Simulation summary

[DFT (PBE)] (110)-oriented TiHfCN surface [P4/mmm, no. 123], 4.5 Å film: work function = 2.73 eV
[DFT (PBE)] (001)-oriented C49 TiSi2 surface [Cmcm, no. 63], 3.6 Å film: work function = 4.32 eV; vs experiment: TiSi2 (Fddd): work function 3.95 eV
[DFT (LDA)] (100)-oriented ordered CoGe0.5Si0.5 surface [P2_1, no. 4], 4.5 Å film: work function = 4.83 eV
[DFT (PBEsol)] Ga [Cmce], (010) surface, 3.8 Å film: work function = 4.12 eV; vs experiment: Ga (orthorhombic, Cmce): work function 4.2 eV
[DFT (LDA)] (010)-oriented WMoGeSi3 surface [Amm2, no. 38], 6.9 Å film: work function = 4.39 eV
[PW91] (001)-oriented Na4IrO4 surface [I4/m, no. 87], 7.0 Å film: work function = 3.12 eV
[DFT (PBEsol)] (010)-oriented Sc3CoC4 surface [Immm, no. 71], 6.4 Å film: work function = 4.12 eV
[DFT (PBEsol)] (100)-oriented Ti2PtPdSi2 surface [Pmn2_1, no. 31], 7.6 Å film: work function = 4.33 eV
[vdW-DF-cx] In2Te3 [R-3m, no. 166], two-dimensional crystal, 1 layer: work function = 5.44 eV
[optB88-vdW] Pd [Fm-3m], (111) surface, 13.7 Å film: work function = 5.57 eV; vs experiment: work function 5.55 eV ((111) face)
[DFT (r2SCAN)] (001)-oriented rock salt EuO surface, 9.9 Å film: work function = 2.21 eV; vs experiment: EuO (Fm-3m): work function 2 eV
[DFT (PBEsol)] RuIr2 [P-3m1], (0001) surface, 13.4 Å film: work function = 5.41 eV
[DFT (PBE)] (001)-oriented HfP surface [Fm-3m, no. 225], 13.1 Å film: work function = 3.72 eV
[DFT (PBE)] (110)-oriented fcc Ti surface, 8.6 Å film: work function = 3.05 eV; vs experiment: Ti (hcp, P63/mmc): work function 4.33 eV
[DFT (LDA)] NiAs2, (111)-oriented slab, about 10 Å thick: work function = 4.80 eV
[DFT (PBEsol)] (110)-oriented beta-NiAl surface, 8.1 Å film: work function = 4.84 eV; vs experiment: work function 4.8 eV (single crystal, (110) face)